Computed values

compound & symmetry & case & functional & volume [Å³/atom] & expt. \\
\hline
Li$_2$MgSi & F-43m & - & r2SCAN & 15.9 & - \\
Sn$_4$H$_8$N$_2$S$_2$ & C2/c & +1% equibiaxial strain in (001) & r2SCAN+rVV10 & 16.6 & - \\
FeCu$_2$Pt$_2$Pd$_4$ & Imm2 & - & PET-OMat-S (machine-learned potential) & 14.4 & - \\
ordered AlP$_{0.125}$As$_{0.625}$Sb$_{0.25}$ & R3m & +0.5% equibiaxial strain in (11-20) & r2SCAN & 24.3 & - \\
NaEuAg$_2$Cu$_2$Ge$_4$ & C222 & - & PBEsol & 18.5 & - \\
Pt$_3$AgCu$_4$ & Pmm2 & -2% [010] uniaxial strain & HSE06 & 13.9 & - \\
ZrMnRh2 & P4/mmm & - & MS-B86bl & 15.7 & - \\
Si$_2$H$_2$Cl$_4$ & P2$_1$/c & at 2 gigapascals & SevenNet-0+D3(BJ) (machine-learned potential) & 19.2 & - \\
Rh$_3$Ni$_3$Cu & Cm & - & PBEsol & 12.0 & - \\
NbAu2 & P6/mmm & - & PET-OMAD-S (machine-learned potential) & 16.8 & volume 16.69 Å³/atom (diffraction) \\
FeMn & Pmma & - & MEAM (force field) & 12.0 & - \\
Mn2Fe3Co5 & P4/mmm & at 12 GPa & MEAM (force field) & 10.9 & - \\